Q: What does PBE give for NbW₄C₅ (space group P-6m2) (remark: doubtful: it includes the strain energy of another functional's geometry)?
A: The energy of formation is -0.22 eV per atom.

Task: estimate the revPBE+D3(BJ) result for Rb₂AgInCl₆ double perovskite.
Answer: volume 28.6 Å³ per atom

Task: estimate the SevenNet-0 (machine-learned potential) result for MnFePtPd5 (space group Pmmm).
Answer: volume 14.9 Å³ per atom

Task: estimate the PBE result for Zr₂Al (space group I4/mcm) (ε_biax = +1% in the (001) plane, all other strains zero).
Answer: density of states within about 0.2 eV of the Fermi level 1.166 states/eV per atom

Experimentally, unstrained WS2 (P63/mmc) has a volume of 17.68 Å³/atom (diffraction).
Q: What does PBE+D3(BJ) give for WS₂ (space group P6₃/mmc) ((0001) biaxial strain, ε = +3.6%)?
A: The volume is 18.5 Å³ per atom.

Task: estimate the r2SCAN result for SnHfSi₂O₈ (space group Imm2) ((001) biaxial strain, ε = +0.8%).
Answer: hole mass (harmonic mean over directions) 1.653 m_e, energy relative to the unstrained cell 1.282 meV/atom and mean in-plane stress, positive in tension 2.941 GPa

Task: estimate the PBE result for ordered Mg₀.₂Hg₀.₈Te (space group I-4m2) (remark: doubtful: so small a gap may close between the k-points).
Answer: calculated band gap 0.06 eV

Q: What does PBE give for a sheet of AuCl (both in-plane lattice constants changed by +0.5%) (remark: doubtful)?
A: The mean distance to the nearest neighbour is 2.363 Å, the height between the outermost atoms is 3.580 Å, the shortest distance from Cl to its first shell of neighbours is 2.363 Å and the longest distance from Cl to its first shell of neighbours is 2.363 Å.